We ran PBEsol on ordered KCuS0.5Te0.5 (No. 38) and found that its volume per atom is 30.6 Å^3/atom.
When CrAl (Fd-3m) is calculated with WC, the volume per atom is 12.8 Å^3/atom.
We ran rVV10 on C6H5BrN2 (P-1) (at 4 GPa) and found that its volume per atom is 9.9 Å^3/atom.
When Co4IrNiAl2 (No. 65) is calculated with MACE-MPA-0 (machine-learned potential), the volume per atom is 12.0 Å^3/atom.
When Rh6Pt (No. 12) (+0.8% strain applied along the [010] axis) is calculated with PET-OMat-S (machine-learned potential), the volume per atom is 14.3 Å^3/atom.
We ran r²SCAN on rock-salt hafnium nitride (No. 225) and found that its volume per atom is 11.5 Å^3/atom. Measurements on it find a volume of 11.53 Å³/atom (diffraction).
We ran PBEsol on NaLiLuSbS4 (No. 10) and found that its volume per atom is 20.6 Å^3/atom.
We ran BEEF-vdW on NiPtCuAl3 (No. 25) and found that its volume per atom is 16.5 Å^3/atom.
We ran PET-MAD-S 1.6 (machine-learned potential) on Ga6NP4As (No. 156) (P = 7.5 GPa) and found that its volume per atom is 17.7 Å^3/atom.
We ran r²SCAN on Fe4Pt3Ni (No. 12) and found that its volume per atom is 13.3 Å^3/atom.
When Cu5Ge (R32) (+0.75% uniaxial strain along [11-20]) is calculated with PET-OMat-S (machine-learned potential), the volume per atom is 12.4 Å^3/atom.
We ran PBEsol on ordered LaGe0.25Si0.75 (No. 25) ((001)-plane biaxial strain: +0.75%) and found that its volume per atom is 25.3 Å^3/atom.
When GaAl5P5As (P3m1) (-1.2% biaxial strain in the (0001) plane) is calculated with PET-OMAD-S (machine-learned potential), the volume per atom is 20.4 Å^3/atom.
When InSeO3F (P-1) is calculated with SevenNet-l3i5+D3(BJ) (machine-learned potential), the volume per atom is 14.5 Å^3/atom.
When Fe7Re6 (No. 166) is calculated with PBEsol, the volume per atom is 12.0 Å^3/atom.
When SrAg2GeS2Se2 (No. 5) is calculated with PBEsol, the volume per atom is 23.2 Å^3/atom.